Computed values

Crystal & Space group & Functional & Remark & Volume [Å³ per atom] & experiment \\
\hline
AuRuLa$_4$ & C2/c & PET-OMAD-S (machine-learned potential) & - & 28.1 & - \\
K2LaBiSe4 & P2/m & WC & - & 30.6 & - \\
Zr$_2$PS$_2$ & R$\bar{3}$m & BEEF-vdW & - & 22.1 & - \\
InGaAlP3 & Cmc21 & r2SCAN+D3(BJ) & - & 21.7 & - \\
SnAuPd$_4$As$_2$ & Immm & HSE06 hybrid DFT & - & 17.0 & - \\
Al$_8$GaScN$_{10}$ & Cm & GGA-PBEsol & doubtful: it relaxed to a cell whose proportions differ from the given one's by over 8% & 10.9 & - \\
Sc$_5$SeS$_5$ & C2/m & r2SCAN meta-GGA & - & 19.6 & - \\
Al$_2$Ga$_2$InB$_3$P$_8$ & P2 & MACE-MPA-0 (machine-learned potential) & - & 17.7 & - \\
Ni$_3$Ru$_3$WTi & P$\bar{4}$m2 & r2SCAN meta-GGA & - & 12.8 & - \\
Mg2Cd2AsSe2I & P1 & PET-OMat-S (machine-learned potential) & - & 30.9 & - \\
Cu$_4$Si & I4/m & r2SCAN meta-GGA & - & 11.6 & - \\
NaNiO2 & P21/c & MACE-MPA-0 (machine-learned potential) & - & 10.3 & NaNiO2 (C2/m): volume 9.98 Å³/atom (diffraction) \\